Computed values

AgTi (P-6m2) by optB88-vdW → formation energy 0.02 eV per atom; vs experiment: AgTi (P4/nmm): formation enthalpy -3.199 kJ/mol (powder, direct synthesis calorimetry)
Cs2KI3 (P-3m1) by LDA (remark: doubtful: it includes the strain energy of another functional's geometry) → formation energy -1.77 eV per atom
Ba2Ag6AlGa3 (P-6m2) by r2SCAN → formation energy -0.20 eV per atom
Ta2RuRh (Fm-3m) by r2SCAN → formation energy -0.27 eV per atom
Zn2HfSnO6 (R3) by HSE06 → formation energy -2.17 eV per atom
TiSn3S6Te2 (P3m1) by HSE06+D3(BJ) → formation energy -0.67 eV per atom
HgMg2S2Te (P3m1) by PET-MAD-S 1.6 (machine-learned potential) → formation energy -1.03 eV per atom
cadmium aluminum sulfide (I4/m) by mBEEF → formation energy -1.08 eV per atom
V2NbC2 (C2/c) by rev-vdW-DF2 (remark: doubtful: it includes the strain energy of another functional's geometry) → formation energy -0.54 eV per atom
Mg2Hg2SeTe3 (P3m1) by rev-vdW-DF2 (remark: doubtful: it includes the strain energy of another functional's geometry) → formation energy -0.48 eV per atom
Ir2TiAl4 (R-3m) by HSE06 → formation energy -0.95 eV per atom
La2LuO3 (P-3m1) by HSE06 (remark: doubtful: it includes the strain energy of another functional's geometry) → formation energy -2.86 eV per atom
SnNbAsO6 (P312) by r2SCAN → formation energy -1.87 eV per atom
MgAl2Se4 (I-4) by LDA (remark: doubtful: it includes the strain energy of another functional's geometry) → formation energy -0.96 eV per atom
HfMoGe4 (C2/m) by LDA (remark: doubtful: it includes the strain energy of another functional's geometry) → formation energy -0.31 eV per atom
HfRh2Co (P4/mmm) by MACE-MPA-0 (machine-learned potential) → formation energy -0.58 eV per atom